## monoclinic Bi2 Cd1 S4 [C2/m]
r2SCAN+rVV10 results
atomisation energy per atom: 3.23 eV atom⁻¹

## rocksalt SmS, 4f electrons not frozen in the core
RPBE results
longitudinal sound velocity: 4.04 km/s
transverse sound speed c_T: 2.49 km/s
Debye temperature (Θ_D): 274 K
experiment: longitudinal speed of sound = 4171 m/s (NaCl type, polycrystal), transverse speed of sound = 2533 m/s (NaCl type, polycrystal), Debye temperature = 155 K (NaCl type, 298 K, diffraction, X-ray Debye-Waller factors)

## B1 GdN
revPBE results
Gd spin moment: 6.87 μB
experiment: GdN (Fm-3m): ordered moment = 7 μB (film, 79.4 nm, for Gd, SQUID saturation magnetisation)

## hcp Dy
revTPSS results
lattice parameter a: 3.561 Å
c: 5.554 Å
experiment: a = 3.59, c = 5.651 Å (hcp)

## wurtzite CdS
PBE0 results
ΔE_f: -0.8 eV atom⁻¹
experiment: formation enthalpy = -35.7 kcal/mol (wurtzite, 298 K)

## zircon (ZrSiO4)
vdW-DF-cx results
ΔE_f: -3.3 eV atom⁻¹
experiment: formation enthalpy = -2031.2 kJ/mol (α, 298 K)

## BaZnF4 [Cmc21]
SCAN results
isotropic shear modulus: 28.1 GPa
E_iso: 73.4 GPa
isotropic Poisson's ratio: 0.307
elastic modulus C11: 143 GPa
elastic modulus C12: 46.1 GPa
elastic modulus C13: 69.3 GPa

## brucite Mg(OH)2 [P-3m1]
r2SCAN+rVV10 results
bulk modulus K: 61 GPa
experiment: bulk modulus = 39.6 GPa (brucite (CdI2-type, trigonal), 300 K, synchrotron powder X-ray diffraction under pressure)